* antiferroelectric orthorhombic PbHfO₃: PBEsol ε∞ 6.17
* SnP2S6 (R3): r2SCAN0 formation enthalpy -0.38 eV atom⁻¹
* ordered Ba₀.₉Sr₀.₁TiO₃ (P4): r2SCANh cell volume per atom 12.8 A^3/atom
* BaFeSi4O10 (P4/ncc): r2SCAN+D3 (remark: D3 may have made this false) cell volume per atom 14.2 A^3/atom; vs expt.: volume = 14.19 Å³/atom (diffraction)
* Heusler Co₂VGa: vdW-DF2 lattice constant a 5.890 Å; vs expt.: a = 5.782 Å (diffraction)
* LaAu2Ge2 (I4/mmm): revPBE formation enthalpy -0.60 eV atom⁻¹
* tetragonal SrMoO₄, on the r2SCAN structure: G₀W₀@r2SCAN, plus r2SCAN's shift by spin-orbit coupling calculated minimum vertical gap between the valence and conduction bands 6.22 eV
* CaC₂ (calcium carbide) (I4/mmm): B3LYP cell volume per atom 16.5 A^3/atom; vs expt.: CaC2 (P-1): volume = 16.32 Å³/atom (diffraction)
* cubic Ag₂MoO₄: revPBE NAC-corrected ω_max at Γ 830 cm⁻¹
* CdSiP₂ chalcopyrite: OFR2 cell volume per atom 21.0 A^3/atom
* GdFe3(BO3)4 (R32): r2SCAN+U isotropic shear modulus 58.9 GPa, orientation-averaged Young's modulus 159 GPa, Poisson's ratio (polycrystalline average) 0.353, elastic stiffness c11 337 GPa, elastic stiffness c12 188 GPa, elastic stiffness c13 111 GPa
* K3SmGa3B12S12I (P6322): r2SCAN+rVV10, corrected for spin-orbit coupling (remark: 4f levels left out) calculated minimum vertical gap between the valence and conduction bands 2.75 eV; vs expt.: optical gap = 2.35 eV (diffuse reflectance)